Calculated properties

Within PBEsol, InTlS2-II (R-3m) is found to have a Voigt–Reuss–Hill shear modulus of 25.28 GPa, an aggregate Young's modulus Y (VRH) of 65.79 GPa, an elastic constant C11 of 91.54 GPa, an elastic constant C12 of 38.48 GPa and an elastic constant C13 of 38.50 GPa. Within PBEsol, ZnSrPF (P4/nmm) is found to have a Voigt–Reuss–Hill shear modulus of 37.99 GPa, an aggregate Young's modulus Y (VRH) of 95.54 GPa, an elastic constant C11 of 144.3 GPa, an elastic constant C12 of 27.22 GPa and an elastic constant C13 of 40.70 GPa. Within PET-OMAD-S (machine-learned potential), GaAlSb2 (P-4m2) is found to have a Voigt–Reuss–Hill shear modulus of 27.86 GPa, an aggregate Young's modulus Y (VRH) of 70.00 GPa, a highest zone-center phonon frequency of the computed cell of 322.2 cm-1, a ΔE_mix vs. F-43m GaSb and F-43m AlSb of 3.818 meV/atom, a Poisson's ratio (Hill) of 0.256 and a polycrystalline longitudinal elastic wave velocity vl of 4.165 km s⁻¹. Cs2PtC2 (P-3m1) was studied in PBEsol, where its Voigt–Reuss–Hill shear modulus equals 15.95 GPa, its aggregate Young's modulus Y (VRH) equals 42.00 GPa, its elastic constant C11 equals 36.26 GPa, its elastic constant C12 equals 19.43 GPa and its elastic constant C13 equals 10.39 GPa. TaYO4 (I4_1/amd) was studied in PET-OMAD-S (machine-learned potential), where its Voigt–Reuss–Hill shear modulus equals 41.57 GPa, its aggregate Young's modulus Y (VRH) equals 113.0 GPa, its elastic constant C11 equals 243.1 GPa, its elastic constant C12 equals 64.95 GPa, its elastic constant C13 equals 85.55 GPa and its elastic constant C33 equals 252.2 GPa. Experiment gives TaYO4 (P2/c) a Young's modulus of 182 GPa (film, nanoindentation). rock salt AgCl was studied in PBEsol, where its Voigt–Reuss–Hill shear modulus equals 7.81 GPa, its aggregate Young's modulus Y (VRH) equals 22.42 GPa, its elastic constant C11 equals 78.08 GPa, its elastic constant C12 equals 46.77 GPa and its elastic constant C44 equals 4.71 GPa. When it is measured, the shear modulus is 8.03 GPa (isotropic average of measured elastic constants), the Young's modulus is 20 GPa, the C11 is 58.6 GPa (295 K), the C12 is 36.2 GPa (single crystal, 293 K, ultrasonic) and the C44 is 6.2 GPa (295 K). Within PET-OMat-S (machine-learned potential), Al5CuMoW (P4/mmm) is found to have a Voigt–Reuss–Hill shear modulus of 100.6 GPa, an aggregate Young's modulus Y (VRH) of 244.7 GPa, an elastic constant C11 of 255.7 GPa, an elastic constant C12 of 117.5 GPa, an elastic constant C13 of 71.46 GPa and an elastic constant C33 of 265.2 GPa. AlSb was studied in PBEsol, where its Voigt–Reuss–Hill shear modulus equals 29.27 GPa, its aggregate Young's modulus Y (VRH) equals 74.37 GPa, its elastic constant C11 equals 81.12 GPa, its elastic constant C12 equals 40.38 GPa, its elastic constant C44 equals 37.33 GPa and its Poisson's ratio (Hill) equals 0.270. Measurements on it find a shear modulus of 31.9 GPa, a Young's modulus of 83 GPa (polycrystal, 298 K), a C11 of 89.39 GPa (sphalerite, 300 K, ultrasonic wave propagation), a C12 of 44.2 GPa (300 K), a C44 of 41.55 GPa (sphalerite, 300 K, ultrasonic wave propagation) and a Poisson's ratio of 0.268 (isotropic average of measured elastic constants). Within vdW-DF-cx, Li4H3I (Pm-3m) is found to have a Voigt–Reuss–Hill shear modulus of 18.76 GPa, an aggregate Young's modulus Y (VRH) of 44.19 GPa, a highest zone-center phonon frequency of the computed cell of 619.8 cm-1, a Poisson's ratio (Hill) of 0.177, a polycrystalline longitudinal elastic wave velocity vl of 4.907 km s⁻¹ and a speed of sound (shear waves, polycrystal) of 3.073 km s⁻¹. GaN was studied in PBEsol, where its Voigt–Reuss–Hill shear modulus equals 108.2 GPa, its aggregate Young's modulus Y (VRH) equals 272.5 GPa, its elastic constant C11 equals 346.2 GPa, its elastic constant C12 equals 127.4 GPa and its elastic constant C13 equals 91.80 GPa. When it is measured, the shear modulus is 123 GPa (isotropic average of measured elastic constants), the Young's modulus is 295 GPa (nanoindentation), the C11 is 374 GPa (wurtzite), the C12 is 145 GPa (wurtzite, single crystal, bulk) and the C13 is 110 GPa (wurtzite, 298 K). Within PBEsol, B2 ZnY is found to have a Voigt–Reuss–Hill shear modulus of 35.17 GPa, an aggregate Young's modulus Y (VRH) of 89.79 GPa, an elastic constant C11 of 97.06 GPa, an elastic constant C12 of 51.97 GPa, an elastic constant C44 of 47.38 GPa and a Poisson's ratio (Hill) of 0.277. When ZnY (Pm-3m) is measured, the C11 is 99.7 GPa (single crystal, single-crystal measurement), the C12 is 46.5 GPa (single crystal, single-crystal measurement) and the C44 is 47.3 GPa (single crystal, single-crystal measurement). FeSi-type RuSi was studied in PET-OMAD-S (machine-learned potential), where its Voigt–Reuss–Hill shear modulus equals 90.75 GPa, its aggregate Young's modulus Y (VRH) equals 237.0 GPa, its elastic constant C11 equals 285.2 GPa, its elastic constant C12 equals 162.5 GPa, its elastic constant C44 equals 118.0 GPa and its Poisson's ratio (Hill) equals 0.306. Within PET-MAD-S 1.6 (machine-learned potential), B2 OsTi is found to have a Voigt–Reuss–Hill shear modulus of 97.55 GPa, an aggregate Young's modulus Y (VRH) of 253.6 GPa, an elastic constant C11 of 403.8 GPa, an elastic constant C12 of 115.0 GPa, an elastic constant C44 of 74.67 GPa and a Poisson's ratio (Hill) of 0.300. PtCu2 (Immm) was studied in PET-OMAD-S (machine-learned potential), where its Voigt–Reuss–Hill shear modulus equals 48.77 GPa, its aggregate Young's modulus Y (VRH) equals 134.7 GPa, its Poisson's ratio (Hill) equals 0.381, its polycrystalline longitudinal elastic wave velocity vl equals 4.235 km s⁻¹, its speed of sound (shear waves, polycrystal) equals 1.860 km s⁻¹ and its Debye temperature (elastic) equals 268.3 K. Within SCAN, CsCl-type AgSc (remark: doubtful) is found to have a Voigt–Reuss–Hill shear modulus of 43.60 GPa, an aggregate Young's modulus Y (VRH) of 114.1 GPa, a Poisson's ratio (Hill) of 0.309, a polycrystalline longitudinal elastic wave velocity vl of 4.934 km s⁻¹, a speed of sound (shear waves, polycrystal) of 2.596 km s⁻¹ and a Debye temperature (elastic) of 320.5 K. Within PET-OMAD-S (machine-learned potential), PdTe2 (P-3m1) is found to have a Voigt–Reuss–Hill shear modulus of 27.99 GPa, an aggregate Young's modulus Y (VRH) of 74.77 GPa, an elastic constant C11 of 130.9 GPa, an elastic constant C12 of 52.87 GPa, an elastic constant C13 of 58.11 GPa and an elastic constant C33 of 91.03 GPa.